hybrid DFT (HSE06) predicts that hexagonal ZrO ([0001]–[1-100] shear strain: +5.4%) (remark: without LO-TO splitting) has a top zone-centre optical mode of 550 cm-1.
DFT (r2SCAN) predicts that MnCo2Zn4 (R-3m) has a total magnetic moment per atom of 0.88 μ_B/atom.
PBEsol+SOC gives orthorhombic Co5 Si1 (Cmmm) an electronic DOS in a window of about ±0.2 eV centered on the Fermi energy of 1.210 states/eV per atom, a largest atomic spin magnetic moment of 1.266 Bohr magnetons and a largest single-atom μ_orb (magnitude) of 0.048 Bohr magnetons.
vdW-DF3-opt2 predicts that tetragonal Ca4 Ge1 O8 Sr2 (I4/mmm) has a V/N of 14.9 A^3/atom.
DFT-PBEsol predicts that hexagonal Ga1 In1 O7 Zn4 (P63/mmc) (+1.2% equibiaxial strain in (0001)) has a V/N of 11.9 A^3/atom.
vdW-DF3-opt1 gives cubic Ga1 Pt1 V1 (F-43m) (remark: without LO-TO splitting) a top zone-centre optical mode of 227 cm-1.
DFT-PBEsol gives Ba2LuBiO6 (Fm-3m) a frequency of the lowest Γ-point optical mode (negative values denote imaginary frequencies) of -109.2 cm-1, a relative permittivity εr (electronic contribution, averaged over directions) of 5.145, a static refractive index n(0) averaged over directions of 2.268 and an optical birefringence (extraordinary minus ordinary) of 0.000.
HISS predicts that cubic Ni4 Pd1 Pt1 (F-43m) has an electronic DOS in a window of about ±0.2 eV centered on the Fermi energy of 0.369 states/eV per atom, a spin polarisation of the electronic states near the Fermi level of -53.75 % and a largest atomic spin magnetic moment of 0.919 Bohr magnetons.
WC gives HfPd (Cmcm) (remark: doubtful: it includes the strain energy of another functional's geometry) an enthalpy of formation of -0.68 eV per atom. Experimentally, HfPd (Cmcm) has a formation enthalpy of -134.8 kJ/mol (high-temperature mixing calorimetry at 1400 K).
N12 predicts that CuPtAl2 (Cmmm) has an electronic DOS in a window of about ±0.2 eV centered on the Fermi energy of 0.237 states/eV per atom.
hybrid DFT (HSE06) gives orthorhombic Ba1 Mg1 Te2 (Cmcm) a theoretical density of 4.702 g cm⁻³, an average distance from each atom to its closest neighbor of 2.952 Å, an a of 4.620 Å, a cell parameter along the b axis of 15.69 Å, a unit-cell edge length c of 8.125 Å and an average distance from the Te site to its 2 nearest neighbors of 2.770 Å.
hybrid DFT (HSE06) predicts that tetragonal Ag2 Te4 Ti1 Zn1 (I-4) has a calculated direct gap Eg,dir of 1.697 eV and a hole eff. mass (directional harmonic avg.) of 0.488 mₑ.
MS2 gives Mg6Ga2N (Fm-3m) a V/N of 17.4 A^3/atom.
r2SCAN+D3(BJ) predicts that monoclinic Hf1 Lu2 N2 O4 Zr1 (C2) has a frequency of the lowest Γ-point optical mode (negative values denote imaginary frequencies) of 63.70 cm-1, a relative permittivity εr (electronic contribution, averaged over directions) of 5.495 and a static refractive index n(0) averaged over directions of 2.344.
DFT (r2SCAN) predicts that hexagonal As1 Fe1 Ni1 (P-62m) (remark: not the ground state) has a V/N of 12.9 A^3/atom.
SevenNet-l3i5 (machine-learned potential) predicts that tetragonal Bi2 Cs1 Mg4 Sb1 (P4/mmm) (remark: without LO-TO splitting) has a top zone-centre optical mode of 208 cm-1.
DFT-PBEsol predicts that α-cristobalite SiO2 (P41212) has a V/N of 14.8 A^3/atom. In the lab, it shows a volume of 14.27 Å³/atom (diffraction).
hybrid DFT (HSE06) predicts that rhombohedral Co3 Ir1 Sc2 (R-3m) has a frequency of the lowest Γ-point optical mode (negative values denote imaginary frequencies) of 48.33 cm-1.
HSE06+D3(BJ) predicts that trigonal S4 Se2 Sn2 Zr1 (P3m1) (remark: without LO-TO splitting) has a top zone-centre optical mode of 365 cm-1.
PET-OMat-S+D3(BJ) (machine-learned potential) gives orthorhombic Ag1 Cl3 Na2 (Immm) a GH of 13.77 GPa, an E_Hill of 36.38 GPa, a ν_VRH of 0.321, a longitudinal sound speed in the polycrystalline material of 3.941 km s⁻¹, a polycrystalline transverse sound velocity of 2.022 km s⁻¹ and a θD^el of 242.9 K.
hybrid DFT (HSE06) predicts that rhombohedral Ge1 Os4 Si3 (R3) (in the unit cell of V4Si3Ge) has a calculated direct gap Eg,dir of 1.169 eV.
PET-OMAD-S (machine-learned potential) predicts that trigonal Al2 Ba1 H2 (P-3m1) has an elastic constant C44 of 40.19 GPa, a ν_VRH of 0.173, a longitudinal sound speed in the polycrystalline material of 4.782 km s⁻¹, a polycrystalline transverse sound velocity of 3.008 km s⁻¹ and a θD^el of 378.4 K.
DFT-PBEsol predicts that TiAl3Co4 (Im-3m) has a V/N of 11.6 A^3/atom.
DFT (r2SCAN) gives Y2ScAlN4 (Pmmm) (remark: doubtful) a me* of 0.28 mₑ.